Computed values

Sr5Cu2O8 (I4/mmm)
functional: r2SCAN+U
lattice thermal conductivity along a at 300 K by the Boltzmann equation in r2SCAN+U: 4.52 W/(m K)
lattice thermal conductivity along b at 300 K by the Boltzmann equation in r2SCAN+U: 4.52 W/(m K)
lattice thermal conductivity along c at 300 K by the Boltzmann equation in r2SCAN+U: 5.40 W/(m K)
lattice thermal conductivity in its best direction at 300 K by the Boltzmann equation in r2SCAN+U: 5.40 W/(m K)
free path beyond which half of the heat is carried at 300 K by the Boltzmann equation in r2SCAN+U: 21.3 nm
mean lattice thermal conductivity with one isotope of each element at 300 K by the Boltzmann equation in r2SCAN+U: 4.83 W/(m K)

MnCaO3 (Pnma, orthorhombic)
functional: r2SCAN+U
remark: without scattering by spins
lattice thermal conductivity along a at 300 K by the Boltzmann equation in r2SCAN+U: 8.97 W/(m K)
lattice thermal conductivity along b at 300 K by the Boltzmann equation in r2SCAN+U: 8.88 W/(m K)
lattice thermal conductivity along c at 300 K by the Boltzmann equation in r2SCAN+U: 8.45 W/(m K)
lattice thermal conductivity in its best direction at 300 K by the Boltzmann equation in r2SCAN+U: 8.97 W/(m K)
mean lattice thermal conductivity with one isotope of each element at 300 K by the Boltzmann equation in r2SCAN+U: 8.82 W/(m K)
expt.: thermal conductivity = 3.5 W/(m K) (polycrystal, 295 K), thermal conductivity = 4.15 W/(m K) (295 K)

CdI2-type CoO2
functional: r2SCAN+U+rVV10
remark: without scattering by spins
lattice thermal conductivity along a at 300 K by the Boltzmann equation in r2SCAN+U: 235.96 W/(m K)
lattice thermal conductivity along b at 300 K by the Boltzmann equation in r2SCAN+U: 235.96 W/(m K)
lattice thermal conductivity along c at 300 K by the Boltzmann equation in r2SCAN+U: 5.88 W/(m K)
mean lattice thermal conductivity with one isotope of each element at 300 K by the Boltzmann equation in r2SCAN+U: 159.65 W/(m K)
lattice thermal conductivity in its best direction at 300 K by the Boltzmann equation in r2SCAN+U: 235.96 W/(m K)

Hg3CuO4 (P21/c, monoclinic)
functional: r2SCAN+U
remark: without scattering by spins
lattice thermal conductivity along a at 300 K by the Boltzmann equation in r2SCAN+U: 2.83 W/(m K)
lattice thermal conductivity along b at 300 K by the Boltzmann equation in r2SCAN+U: 2.04 W/(m K)
lattice thermal conductivity along c at 300 K by the Boltzmann equation in r2SCAN+U: 3.02 W/(m K)
lattice thermal conductivity in its best direction at 300 K by the Boltzmann equation in r2SCAN+U: 3.28 W/(m K)
mean lattice thermal conductivity with one isotope of each element at 300 K by the Boltzmann equation in r2SCAN+U: 2.63 W/(m K)

CuMgS2O8 (P21/c, monoclinic)
functional: r2SCAN+U
remark: without scattering by spins
lattice thermal conductivity along a at 300 K by the Boltzmann equation in r2SCAN+U: 3.77 W/(m K)
lattice thermal conductivity along b at 300 K by the Boltzmann equation in r2SCAN+U: 4.56 W/(m K)
lattice thermal conductivity along c at 300 K by the Boltzmann equation in r2SCAN+U: 4.39 W/(m K)
lattice thermal conductivity in its best direction at 300 K by the Boltzmann equation in r2SCAN+U: 4.56 W/(m K)
mean lattice thermal conductivity with one isotope of each element at 300 K by the Boltzmann equation in r2SCAN+U: 3.99 W/(m K)

CoBe2CuO4 (R3m, rhombohedral)
functional: r2SCAN+U
lattice thermal conductivity along a at 300 K by the Boltzmann equation in r2SCAN+U: 125.01 W/(m K)
lattice thermal conductivity along b at 300 K by the Boltzmann equation in r2SCAN+U: 125.01 W/(m K)
lattice thermal conductivity along c at 300 K by the Boltzmann equation in r2SCAN+U: 54.36 W/(m K)
lattice thermal conductivity in its best direction at 300 K by the Boltzmann equation in r2SCAN+U: 125.01 W/(m K)
free path beyond which half of the heat is carried at 300 K by the Boltzmann equation in r2SCAN+U: 100.8 nm
mean lattice thermal conductivity with one isotope of each element at 300 K by the Boltzmann equation in r2SCAN+U: 104.33 W/(m K)

NiMgO2 (I41/amd, tetragonal)
functional: r2SCAN+U
remark: without scattering by spins
lattice thermal conductivity along a at 300 K by the Boltzmann equation in r2SCAN+U: 37.54 W/(m K)
lattice thermal conductivity along b at 300 K by the Boltzmann equation in r2SCAN+U: 37.54 W/(m K)
lattice thermal conductivity along c at 300 K by the Boltzmann equation in r2SCAN+U: 35.75 W/(m K)
lattice thermal conductivity in its best direction at 300 K by the Boltzmann equation in r2SCAN+U: 37.54 W/(m K)
mean lattice thermal conductivity with one isotope of each element at 300 K by the Boltzmann equation in r2SCAN+U: 38.00 W/(m K)

NiLuO3 (P21/c, monoclinic)
functional: r2SCAN+U
remark: without scattering by spins
lattice thermal conductivity along a at 300 K by the Boltzmann equation in r2SCAN+U: 5.85 W/(m K)
lattice thermal conductivity along b at 300 K by the Boltzmann equation in r2SCAN+U: 6.81 W/(m K)
lattice thermal conductivity along c at 300 K by the Boltzmann equation in r2SCAN+U: 5.98 W/(m K)
lattice thermal conductivity in its best direction at 300 K by the Boltzmann equation in r2SCAN+U: 6.81 W/(m K)
mean lattice thermal conductivity with one isotope of each element at 300 K by the Boltzmann equation in r2SCAN+U: 6.31 W/(m K)

TiPt2O6 (Pbcn, orthorhombic)
functional: r2SCAN+U
lattice thermal conductivity along a at 300 K by the Boltzmann equation in r2SCAN+U: 15.84 W/(m K)
lattice thermal conductivity along b at 300 K by the Boltzmann equation in r2SCAN+U: 25.43 W/(m K)
lattice thermal conductivity along c at 300 K by the Boltzmann equation in r2SCAN+U: 31.18 W/(m K)
lattice thermal conductivity in its best direction at 300 K by the Boltzmann equation in r2SCAN+U: 31.18 W/(m K)
free path beyond which half of the heat is carried at 300 K by the Boltzmann equation in r2SCAN+U: 127.6 nm
mean lattice thermal conductivity with one isotope of each element at 300 K by the Boltzmann equation in r2SCAN+U: 24.42 W/(m K)

Mg30ZnCrO32 (P4/mmm)
functional: r2SCAN+U
remark: without scattering by spins
lattice thermal conductivity along a at 300 K by the Boltzmann equation in r2SCAN+U: 24.32 W/(m K)
lattice thermal conductivity along b at 300 K by the Boltzmann equation in r2SCAN+U: 24.32 W/(m K)
lattice thermal conductivity along c at 300 K by the Boltzmann equation in r2SCAN+U: 22.69 W/(m K)
lattice thermal conductivity in its best direction at 300 K by the Boltzmann equation in r2SCAN+U: 24.32 W/(m K)
mean lattice thermal conductivity with one isotope of each element at 300 K by the Boltzmann equation in r2SCAN+U: 24.68 W/(m K)

tetragonal MoBaO4
functional: r2SCAN+U
lattice thermal conductivity along a at 300 K by the Boltzmann equation in r2SCAN+U: 2.81 W/(m K)
lattice thermal conductivity along b at 300 K by the Boltzmann equation in r2SCAN+U: 2.81 W/(m K)
lattice thermal conductivity along c at 300 K by the Boltzmann equation in r2SCAN+U: 2.29 W/(m K)
lattice thermal conductivity in its best direction at 300 K by the Boltzmann equation in r2SCAN+U: 2.81 W/(m K)
free path beyond which half of the heat is carried at 300 K by the Boltzmann equation in r2SCAN+U: 16.0 nm
mean lattice thermal conductivity with one isotope of each element at 300 K by the Boltzmann equation in r2SCAN+U: 2.65 W/(m K)

SrV2O10P2 (Fdd2, orthorhombic)
functional: r2SCAN+U
remark: without scattering by spins
lattice thermal conductivity along a at 300 K by the Boltzmann equation in r2SCAN+U: 3.86 W/(m K)
lattice thermal conductivity along b at 300 K by the Boltzmann equation in r2SCAN+U: 3.59 W/(m K)
lattice thermal conductivity along c at 300 K by the Boltzmann equation in r2SCAN+U: 5.51 W/(m K)
lattice thermal conductivity in its best direction at 300 K by the Boltzmann equation in r2SCAN+U: 5.51 W/(m K)
mean lattice thermal conductivity with one isotope of each element at 300 K by the Boltzmann equation in r2SCAN+U: 4.33 W/(m K)

Ti4K2O9 (P21/m, monoclinic)
functional: r2SCAN+U
lattice thermal conductivity along a at 300 K by the Boltzmann equation in r2SCAN+U: 2.86 W/(m K)
lattice thermal conductivity along b at 300 K by the Boltzmann equation in r2SCAN+U: 5.25 W/(m K)
lattice thermal conductivity along c at 300 K by the Boltzmann equation in r2SCAN+U: 1.34 W/(m K)
lattice thermal conductivity in its best direction at 300 K by the Boltzmann equation in r2SCAN+U: 5.25 W/(m K)
free path beyond which half of the heat is carried at 300 K by the Boltzmann equation in r2SCAN+U: 19.7 nm
mean lattice thermal conductivity with one isotope of each element at 300 K by the Boltzmann equation in r2SCAN+U: 3.11 W/(m K)

Sr2CuP2O8 (C2/m, monoclinic)
functional: r2SCAN+U
remark: without scattering by spins
lattice thermal conductivity along a at 300 K by the Boltzmann equation in r2SCAN+U: 2.98 W/(m K)
lattice thermal conductivity along b at 300 K by the Boltzmann equation in r2SCAN+U: 3.20 W/(m K)
lattice thermal conductivity along c at 300 K by the Boltzmann equation in r2SCAN+U: 2.46 W/(m K)
lattice thermal conductivity in its best direction at 300 K by the Boltzmann equation in r2SCAN+U: 3.20 W/(m K)
mean lattice thermal conductivity with one isotope of each element at 300 K by the Boltzmann equation in r2SCAN+U: 2.89 W/(m K)

WZn2O4 (C2/c, monoclinic)
functional: r2SCAN+U
lattice thermal conductivity along a at 300 K by the Boltzmann equation in r2SCAN+U: 1.73 W/(m K)
lattice thermal conductivity along b at 300 K by the Boltzmann equation in r2SCAN+U: 0.93 W/(m K)
lattice thermal conductivity along c at 300 K by the Boltzmann equation in r2SCAN+U: 2.25 W/(m K)
lattice thermal conductivity in its best direction at 300 K by the Boltzmann equation in r2SCAN+U: 2.32 W/(m K)
free path beyond which half of the heat is carried at 300 K by the Boltzmann equation in r2SCAN+U: 13.1 nm
mean lattice thermal conductivity with one isotope of each element at 300 K by the Boltzmann equation in r2SCAN+U: 1.67 W/(m K)

V4Hf3O16 (P-1, triclinic)
functional: r2SCAN+U
lattice thermal conductivity along a at 300 K by the Boltzmann equation in r2SCAN+U: 2.68 W/(m K)
lattice thermal conductivity along b at 300 K by the Boltzmann equation in r2SCAN+U: 2.63 W/(m K)
lattice thermal conductivity along c at 300 K by the Boltzmann equation in r2SCAN+U: 2.32 W/(m K)
lattice thermal conductivity in its best direction at 300 K by the Boltzmann equation in r2SCAN+U: 2.89 W/(m K)
free path beyond which half of the heat is carried at 300 K by the Boltzmann equation in r2SCAN+U: 21.3 nm
mean lattice thermal conductivity with one isotope of each element at 300 K by the Boltzmann equation in r2SCAN+U: 2.48 W/(m K)